First-principles data

* B2 cesium chloride: revPBE+D3 elastic constant C33 31.3 GPa, elastic constant C44 5.9 GPa, elastic constant C66 5.9 GPa; vs expt.: C44 = 8.04 GPa (CsCl type, single crystal, 298 K)
* BN (space group F-43m): rVV10 elastic constant C33 770 GPa, elastic constant C44 427 GPa, elastic constant C66 427 GPa; vs expt.: C44 = 480 GPa
* AlB2-type HfB2 (space group P6/mmm): revPBE elastic constant C33 430 GPa, elastic constant C44 249 GPa, elastic constant C66 258 GPa
* cubic perovskite potassium magnesium trifluoride: r2SCAN+D3 elastic constant C33 156 GPa, elastic constant C44 51.5 GPa, elastic constant C66 51.5 GPa; vs expt.: C44 = 49.83 GPa
* hexagonal cesium manganese tribromide (CsMnBr3) (space group P6_3/mmc): RPBE elastic constant C33 28.3 GPa, elastic constant C44 0.7 GPa, elastic constant C66 4.1 GPa; vs expt.: C33 = 39.3 GPa (single crystal, 298 K, ultrasonic phase comparison), C44 = 2.9 GPa (single crystal, 298 K, ultrasonic phase comparison)
* alpha-ZrCr2: revPBE elastic constant C33 242 GPa, elastic constant C44 58.8 GPa, elastic constant C66 58.8 GPa
* spinel ZFO: r2SCAN0 elastic constant C33 279 GPa, elastic constant C44 108 GPa, elastic constant C66 108 GPa; vs expt.: C44 = 75.9 GPa (single crystal, 0 K, ultrasound velocity)
* cubic thallium manganese chloride: rev-vdW-DF2 elastic constant C33 65.4 GPa, elastic constant C44 17.7 GPa, elastic constant C66 17.7 GPa
* wurtzite CdS (space group P63mc): r2SCAN+D3 elastic constant C33 94.1 GPa, elastic constant C44 14.2 GPa, elastic constant C66 15.4 GPa; vs expt.: C33 = 93.8 GPa (hexagonal, single crystal, constant electric field), C44 = 15 GPa, C66 = 16.3 GPa
* tetragonal cadmium silicon phosphide (CdSiP2) (space group I-42d): PBEsol elastic constant C33 109 GPa, elastic constant C44 54.3 GPa, elastic constant C66 52.4 GPa
* B2 MgAg (space group Pm-3m): optB86b-vdW elastic constant C33 87.4 GPa, elastic constant C44 51.0 GPa, elastic constant C66 51.0 GPa; vs expt.: C44 = 47.55 GPa (single crystal, 300 K, ultrasonic pulse-echo)
* diamond cubic silicon (space group Fd-3m): revPBE+D3 (remark: D3 may have made this false) elastic constant C33 158 GPa, elastic constant C44 77.9 GPa, elastic constant C66 77.9 GPa; vs expt.: C33 = 166.1 GPa (single crystal, sample axes, axes 1 and 2 not cube axes, laser ultrasonics group velocity), C44 = 79.6 GPa (cubic, single crystal, 298 K)
* AlTi4N3 MAX phase: r2SCAN+rVV10 elastic constant C33 400 GPa, elastic constant C44 174 GPa, elastic constant C66 167 GPa
* CsCl-type cesium iodide (space group Pm-3m): PBE0 elastic constant C33 21.9 GPa, elastic constant C44 4.6 GPa, elastic constant C66 4.6 GPa; vs expt.: C44 = 6.3 GPa (CsCl type, single crystal, 298 K)
* cubic BZO: vdW-DF2 elastic constant C33 269 GPa, elastic constant C44 83.7 GPa, elastic constant C66 83.7 GPa
* titanium tin carbide MAX phase (space group P6_3/mmc): PBE+D3 elastic constant C33 285 GPa, elastic constant C44 110 GPa, elastic constant C66 99.2 GPa
* dimorphite (As4S3) (space group Pnma): OFR2 elastic constant C33 22.2 GPa, elastic constant C44 7.6 GPa, elastic constant C66 7.1 GPa
* beryl (Be3Al2Si6O18): PBE0 elastic constant C33 290 GPa, elastic constant C44 65.6 GPa, elastic constant C66 89.6 GPa; vs expt.: C33 = 265 GPa (beryl), C44 = 65.36 GPa (beryl, single crystal, 298 K), C66 = 86.6 GPa (beryl, single crystal, bending and twisting rods)
* orthorhombic dicalcium cuprate (Ca2CuO3) (space group Immm): vdW-DF2 elastic constant C33 225 GPa, elastic constant C44 98.0 GPa, elastic constant C66 30.1 GPa
* LiI (space group Fm-3m): rVV10 elastic constant C33 38.3 GPa, elastic constant C44 15.1 GPa, elastic constant C66 15.1 GPa; vs expt.: C44 = 13.5 GPa (rock salt, single crystal)
* filled skutterudite CeFe4P12 (space group Im-3): revTPSS elastic constant C33 379 GPa, elastic constant C44 133 GPa, elastic constant C66 133 GPa
* alpha-titanium (space group P6_3/mmc): vdW-DF2 elastic constant C33 174 GPa, elastic constant C44 38.5 GPa, elastic constant C66 44.9 GPa; vs expt.: C33 = 181 GPa (hcp), C44 = 46.7 GPa (hcp, single crystal, 298 K), C66 = 35 GPa (hcp)
* C16 Zr2Ni (space group I4/mcm): PBE+D3 elastic constant C33 174 GPa, elastic constant C44 28.4 GPa, elastic constant C66 10.2 GPa; vs expt.: C33 = 144.8 GPa (single crystal, 293 K), C44 = 24 GPa (CuAl2 (C16) type), C66 = 9.66 GPa (single crystal, 293 K)
* orthorhombic barium sulfate (BaSO4) (space group Pnma): LDA elastic constant C33 128 GPa, elastic constant C44 3.3 GPa, elastic constant C66 27.3 GPa